Computed values

Q: What does DFT (PBEsol) give for trigonal PbZnSSe (No. 156) (remark: doubtful: it includes the strain energy of another functional's geometry)?
A: The E_f is -0.45 eV per atom.

Q: What does MACE-MPA-0 (machine-learned potential) give for CdZnSi2O6 (R3)?
A: The G_VRH is 54.86 GPa, the isotropic Young's modulus in the Voigt–Reuss–Hill (VRH) scheme is 140.2 GPa, the c11 is 337.2 GPa, the c12 is 132.3 GPa, the c13 is 36.86 GPa and the c33 is 91.23 GPa.

In the lab, Sb2Te3 (R-3m) shows a volume of 31.97 Å³/atom (302 K, diffraction).
Q: What does PBEsol+D3 give for Sb2Te3 (R-3m)?
A: The volume is 30.5 Å³ per atom.

Task: estimate the DFT (PBE) result for rhombohedral Sb (R-3m) (+1.5% uniaxial strain along [0001], other dimensions held).
Answer: avg. NN distance r_NN 2.955 Å, shortest Sb–neighbor distance in the first coordination shell 2.955 Å and maximum distance from Sb to its first-shell neighbors 2.955 Å

Task: estimate the DFT (PBE) result for tetragonal SrDy2MnS5 (No. 140).
Answer: unit-cell parameter a 7.639 Å and unit cell dimension c 13.43 Å

Task: estimate the DFT (PBE) result for monoclinic GeCTe4 (No. 5) (1 GPa).
Answer: volume 32.4 Å³ per atom

Task: estimate the DFT (PBE) result for rhombohedral Li2TaNbO6 (No. 148) (uniaxial ε_[0001] = -3.6%, ε_⊥ = 0).
Answer: calculated minimum direct band gap 2.994 eV

Q: What does TPSS give for tetragonal In2NAs (No. 115) (remark: doubtful)?
A: The DOS near E_F (about ±0.2 eV) is 0.138 states/eV per atom.